DFT results

* tetragonal ZnLa₂Ca [P4/mmm, no. 123], +1.6% biaxial strain in the (100) plane: HSE06 hybrid DFT (remark: without LO-TO splitting) highest phonon wavenumber at q = 0 (without LO–TO splitting) 134 cm-1
* monoclinic HgSb₂Te₂Cl₂ [C2/m, no. 12]: DFT (PBEsol) (remark: without LO-TO splitting) highest phonon wavenumber at q = 0 (without LO–TO splitting) 172 cm-1
* orthorhombic Fe₂LaSbAs [Cmcm, no. 63]: DFT (PBEsol) (remark: without LO-TO splitting) highest phonon wavenumber at q = 0 (without LO–TO splitting) 281 cm-1
* orthorhombic TaP [Cmcm, no. 63]: r2SCAN meta-GGA (remark: without LO-TO splitting) highest phonon wavenumber at q = 0 (without LO–TO splitting) 405 cm-1; vs observed: TaP (I41md): highest zone-centre phonon = 411 cm⁻¹ (single crystal, Raman at room temperature)
* rhombohedral ScTlF₆ [R3̄, no. 148], at 15 GPa: MACE-MPA-0 (machine-learned potential) (remark: without LO-TO splitting) highest phonon wavenumber at q = 0 (without LO–TO splitting) 601 cm-1
* trigonal AlSBr [P3m1, no. 156]: r2SCAN+D3(BJ) (remark: without LO-TO splitting) highest phonon wavenumber at q = 0 (without LO–TO splitting) 439 cm-1
* Nb2SiSb3 [P-4m2]: DFT (PBEsol) (remark: without LO-TO splitting) highest phonon wavenumber at q = 0 (without LO–TO splitting) 317 cm-1
* orthorhombic AlLuMgO₄ [Imma, no. 74], +2% uniaxial strain along [010], other dimensions held: r2SCAN meta-GGA (remark: without LO-TO splitting) highest phonon wavenumber at q = 0 (without LO–TO splitting) 665 cm-1